{"compound": "AlB2-type chromium diboride", "experiment": "volume = 7.82 Å³/atom (diffraction)", "method": "r²SCAN", "volume [Å³ per atom]": 7.8}
{"compound": "LiCa2AlSi2", "space_group": "Ibam", "method": "PBEsol", "volume [Å³ per atom]": 20.7}
{"compound": "CaMg5Ta2O2N6", "space_group": "Pc", "system": "no spin", "method": "r²SCAN", "volume [Å³ per atom]": 10.6}
{"compound": "CsMnP", "space_group": "P4/nmm", "experiment": "volume = 26.67 Å³/atom (diffraction)", "method": "r2SCAN+rVV10", "volume [Å³ per atom]": 26.3}
{"compound": "Li2Sr5Ca10Si4S18", "space_group": "R-3m", "method": "r2SCAN+rVV10", "volume [Å³ per atom]": 23.2}
{"compound": "DyFe4Te4", "space_group": "Cmmm", "method": "r²SCAN", "volume [Å³ per atom]": 23.4}
{"compound": "cubic hafnium(IV) oxide", "space_group": "Fm-3m", "experiment": "volume = 11.15 Å³/atom (diffraction)", "method": "r²SCAN", "volume [Å³ per atom]": 10.7}
{"compound": "CsTmCoS3", "space_group": "Cmcm", "method": "r2SCAN+rVV10", "volume [Å³ per atom]": 25.6}
{"compound": "Be2B2O5", "space_group": "Cc", "method": "r²SCAN", "volume [Å³ per atom]": 7.0}
{"compound": "beryllium tungstate (BeWO4)", "space_group": "I-4", "method": "r2SCAN+rVV10", "volume [Å³ per atom]": 18.0}
{"compound": "WFeGe", "space_group": "F-43m", "method": "r2SCAN+rVV10", "volume [Å³ per atom]": 14.4}
{"compound": "GeB2O5", "space_group": "C2", "method": "HSE06", "volume [Å³ per atom]": 10.0}
{"compound": "V3BN", "space_group": "Pnma", "method": "r²SCAN", "volume [Å³ per atom]": 9.7}
{"compound": "Zr4Nb4Ni", "space_group": "Cmc2_1", "method": "r²SCAN", "volume [Å³ per atom]": 19.5}
{"compound": "CaSn2(OH)6", "space_group": "R-3", "method": "r²SCAN", "volume [Å³ per atom]": 13.4}
{"compound": "CuMgInTe3", "space_group": "Cm", "method": "r2SCAN+rVV10", "volume [Å³ per atom]": 31.0}